{"compound": "cubic perovskite rubidium magnesium trifluoride", "method": "DFT (PBEsol)", "V/N [Å³ per atom]": 13}
{"compound": "SiGe", "space_group": "P63/mmc, no. 194", "method": "DFT (PBE)", "V/N [Å³ per atom]": 18}
{"compound": "α-germanium monotelluride", "method": "SCAN", "V/N [Å³ per atom]": 26, "expt.": "GeTe (Fm-3m): volume = 27.27 Å³/atom (diffraction)"}
{"compound": "BiSb3Te6", "space_group": "R3m, no. 160", "system": "(0001) in-plane biaxial strain of +0.75%", "method": "PET-OMat-S+D3(BJ) (machine-learned potential)", "V/N [Å³ per atom]": 33}